Computed values

With WC, we obtain for wurtzite BP (at 7.5 GPa) a volume of 11 Å^3/atom. In the lab, BP (F-43m) at ambient pressure shows a volume of 11.68 Å³/atom (diffraction).
With DFT (PBEsol), we obtain for AsAuCa (P63/mmc) (-1% biaxial strain in the (10-10) plane) a volume of 22 Å^3/atom.
Calculations on ordered VW0.5Mo0.5S4 (Pmm2) (-1.6% biaxial strain in the (010) plane) with PBE+D3(BJ) yield a volume of 16 Å^3/atom.
With PBE+D3(BJ), we obtain for HfZrSnS6 (P3m1) (+1.5% biaxial strain in the (0001) plane) a volume of 22 Å^3/atom.